First-principles data

CsI₄ (P2₁/c, no. 14) | HSE | calculated Eg 2.47 eV
Cs₂CuI₆Sc (Fm3̄m, no. 225) | r2SCAN+rVV10 | ρ_calc 4.98 g cm⁻³ | cohesive energy 3.16 eV per atom
Cl₂Hf₂O₁₁Te₄ (P1̄, no. 2) | r2SCAN+rVV10 | ρ_calc 5.85 g cm⁻³ | energy relative to the most stable decomposition products -20 meV atom⁻¹ | cohesive energy 5.00 eV per atom
RbTlS (P3m1) | vdW-DF-cx | formation enthalpy -0.73 eV per atom
HgGe (R-3m) | r2SCAN+rVV10 | formation enthalpy 0.19 eV per atom
NaAlSiS4 (I222) | an optimally tuned hybrid | calculated Eg 5.63 eV
S₄Sc₂Zr (Cmmm, no. 65) | r²SCAN | magnetic moment 0.00 μB per atom
Al₂TiZn (P4/mmm, no. 123) | anisotropic Eliashberg theory in r2SCAN | Tc within anisotropic Migdal-Eliashberg theory at the r2SCAN level 0.0 K
Si₂Tc₂Th (I4/mmm, no. 139) | isotropic Eliashberg theory in r2SCAN | isotropic Migdal–Eliashberg critical temperature 4.5 K
LuYO3 (R3c) | r2SCAN+rVV10 | atomic volume 13.9 A^3/atom
CaAu2Si2 (I4/mmm) | r²SCAN | ρ_calc 8.63 g cm⁻³ | energy relative to the most stable decomposition products -4 meV atom⁻¹ | cohesive energy 4.16 eV per atom | Fermi-level density of states 0.26 per eV per atom
CaNa₂O₈Te₂ (P2, no. 3) | r²SCAN | magnetic moment 0.00 μB per atom
O₄SbSc (Cmmm, no. 65) | r²SCAN | magnetic moment 0.00 μB per atom
Li₄O₉Sc₂Si₂ (P1, no. 1) | r²SCAN | calculated Eg 5.11 eV
Ca₃OSn (P6₃/mmc, no. 194) | HSE | calculated Eg 0.87 eV
CsO₁₂SeTeV₃ (P6₃, no. 173) | r2SCAN, of the electrons alone, at long wavelengths | real part of the refractive index 2.100 | birefringence 0.227
K3NaF4 (R-3m) | r²SCAN | high-frequency relative permittivity 1.93 | frequency of the lowest-lying optical mode 67 1/cm | maximum phonon frequency ω_max at Γ (with NAC) 355 1/cm | sodium vibration frequency with the remaining atoms frozen 168 1/cm
Sr2NiCu3Ga2 (R3m), wavelength: 633, thickness: 10 | r2SCAN+rVV10, from the optical spectrum | conduction-electron plasma energy 5.54 eV
CsLi₂P (Pmmn, no. 59) | r²SCAN | atomic volume 25.1 A^3/atom
rocksalt AgCl (Fm3̄m, no. 225) | r²SCAN | r2SCAN electronic dielectric constant 4.52; vs lab value: electronic permittivity = 3.92 (298 K)
AsCs₂O₃Tl (R3m, no. 160) | HSE | calculated Eg 2.48 eV
BKSe₂ (C2/c, no. 15) | r²SCAN | high-frequency relative permittivity 4.16
Cs₂HgO₁₂P₄ (I4̄, no. 82) | r2SCAN+rVV10 | atomic volume 15.8 A^3/atom
alpha-BrHfN | r2SCAN+D4 | atomic volume 21.4 A^3/atom; vs lab value: volume = 21.12 Å³/atom (diffraction)